Calculated properties

formula & symmetry & case & method & remark & result & expt. \\
\hline
C$_{5}$FeO$_{5}$ & C2/c & biaxially strained by -2% in the (001) plane & r²SCAN+rVV10 & - & V/N 14.4 A^3/atom & unstrained C5FeO5 (C2/c): volume = 16.01 Å³/atom (diffraction) \\
Hf$_{2}$ZrGeO$_{8}$ & C2/m & - & HSE06 & doubtful: it includes the strain energy of another functional's geometry & formation enthalpy -3.15 eV atom⁻¹ & - \\
BeNa$_{2}$GeO$_{4}$ & I-4 & - & LDA & doubtful: it includes the strain energy of another functional's geometry & formation enthalpy -2.30 eV atom⁻¹ & - \\
Lu$_{8}$AsPS$_{4}$ & Amm2 & - & PBEsol & - & formation enthalpy -1.51 eV atom⁻¹ & - \\
SrO$_{2}$ (strontium dioxide) & C2/c & strained +2.25% in shear between [010] and [001] & HSE06 & - & calculated band gap 5.06 eV & - \\
AuCu2GeTe4 & I-42m & +3% biaxial strain in the (001) plane & LDA & - & density of states within about 0.2 eV of the Fermi energy 0.518 states/eV per atom & - \\
Pb$_{2}$Zn$_{3}$S$_{5}$ & R3m & pressurized to 3 GPa & HSE06 & - & V/N 23.7 A^3/atom & - \\
LiAlSiGeO$_{6}$ & P2 & biaxially strained by +1% in the (010) plane & HSE06 & - & calculated band gap 6.25 eV & - \\
MoCrW & P-4m2 & lattice fixed to that of TaCrW & r2SCAN & - & average nearest-neighbor distance ⟨d$_{NN}$⟩ 2.567 angstrom; mean distance between the molybdenum site and the 16 closest atoms 3.017 angstrom & - \\
Pd6CuAuIn2 & P-1 & +1.6% biaxial strain in the (001) plane & r2SCAN & - & longest center-to-vertex distance in the Cu coordination polyhedron 3.081 angstrom; relative change in the (001) interplanar spacing -1.403 % & - \\
Ti$_{2}$IrRh$_{5}$ & I4/mmm & - & HSE06 & - & calculated band gap 0.00 eV & - \\
Ag$_{2}$InSeS$_{2}$ & Cc & biaxially strained by +1% in the (001) plane & r2SCAN & - & unit cell dimension a 7.263 angstrom; unit-cell parameter b 12.65 angstrom; unit-cell parameter c 7.045 angstrom; calculated density 5.210 g/cm^3; average nearest-neighbor distance ⟨d$_{NN}$⟩ 2.499 angstrom; min. Ag–1NN distance 2.473 angstrom & - \\
Mg2SiS4 & P-3m1 & - & HSE06 & doubtful: it includes the strain energy of another functional's geometry & formation enthalpy -1.21 eV atom⁻¹ & - \\
tetragonal perovskite strontium tin oxide & - & biaxially strained by -3% in the (001) plane & PBEsol & - & total energy per atom referenced to zero strain 22.37 meV/atom; half-trace of the in-plane stress tensor (compression negative) -9.125 GPa & - \\
Ti$_{3}$WCu$_{3}$ & R3m & - & SevenNet-0 (machine-learned potential) & doubtful: it relaxed to a cell whose proportions differ from the given one's by over 8% & bulk modulus K 138 GPa & - \\
K$_{3}$LuH$_{2}$F$_{4}$ & C2/m & lattice fixed to that of K$_{3}$ScH$_{2}$F$_{4}$ & B3PW91 & - & calculated E$_{g}$^dir 6.148 eV & - \\
InGa$_{6}$As$_{5}$Bi$_{2}$ & Imm2 & - & PET-MAD-S 1.6 (machine-learned potential) & - & G$_{VRH}$ 31.19 GPa; Young's modulus (Voigt–Reuss–Hill average) 78.62 GPa; VRH Poisson's ratio 0.261; isotropic aggregate V$_{P}$ 3.993 km/s; S-wave velocity of the polycrystalline material 2.273 km/s; elastic-constant Debye temperature T$_{D}$ 253.7 K & - \\
In$_{3}$S$_{4}$ & Fd-3m & - & r²SCAN-L & - & density of states within about 0.4 eV of the Fermi energy 0.346 states/eV per atom & - \\
BaRhSO$_{6}$ & P312 & strained +1.5% in shear between [0001] and [11-20] & HSE06 & doubtful: the cells may differ in a second way, such as a distortion that only some of them made, so their differences needn't come from the stated change & calculated band gap 1.54 eV & - \\
KMg$_{4}$As$_{3}$ & R-3m & lattice fixed to that of KMg$_{4}$Sb$_{3}$ & r2SCAN & - & orientationally averaged effective hole mass (harmonic average) 0.293 m_e & - \\
MgTaRuAu & F-43m & lattice fixed to that of MgTaRuIr & HSE06 & - & density of states within about 0.2 eV of the Fermi energy 0.486 states/eV per atom; mean Fermi speed 5.547 10⁵ m/s & - \\
CsCl-type strontium monosulfide & - & pressurized to 4.5 GPa & r2SCAN & - & calculated E$_{g}$^dir 2.377 eV & SrS (phase not stated) at ambient pressure: smallest direct gap = 4.83 eV (2 K, at X) \\
Fe$_{6}$TlSn & P4/mmm & - & PBEsol & - & net spin moment 1.64 μB per atom & - \\
HgCuO & P2$_{1}$/m & - & MACE-MPA-0 (machine-learned potential) & - & V/N 18.1 A^3/atom & - \\
CuBSSe & Cc & under biaxial strain of +1.6% in the (100) plane, other dimensions fixed & HSE06 & - & average nearest-neighbor distance ⟨d$_{NN}$⟩ 2.080 angstrom; min. Se–1NN distance 2.090 angstrom; longest center-to-vertex distance in the Se coordination polyhedron 2.095 angstrom & - \\
Hg$_{2}$CdTe$_{3}$ & P-3m1 & - & BEEF-vdW & - & V/N 30.2 A^3/atom & - \\
WSeTe & P6$_{3}$mc & - & PET-OMat-S (machine-learned potential) & doubtful: it includes the strain energy of another functional's geometry & formation enthalpy -0.27 eV atom⁻¹ & - \\
Sn$_{2}$PtS$_{6}$ & C2/m & - & optPBE-vdW & - & CBM effective mass 0.48 m_e & - \\
Ir$_{7}$In & Fm-3m & - & MACE-MPA-0 (machine-learned potential) & - & formation enthalpy 0.05 eV atom⁻¹ & - \\
Co3Cu2Ni & C2/m & - & EAM (force field) & without LO-TO splitting & ω$_{max}$(Γ) 307 1/cm & - \\
YSi$_{3}$ & Cmcm & pressurized to 2 GPa & r²SCAN+SOC & - & density of states within about 0.2 eV of the Fermi energy 0.294 states/eV per atom & - \\
CO$_{2}$ (carbon dioxide) & Pnma & input space group Pnma, No. 62 & rVV10 & doubtful: two programs disagree under rVV10 & V/N 14.0 A^3/atom & CO2 (Pa-3): volume = 14.82 Å³/atom (150 K, diffraction) \\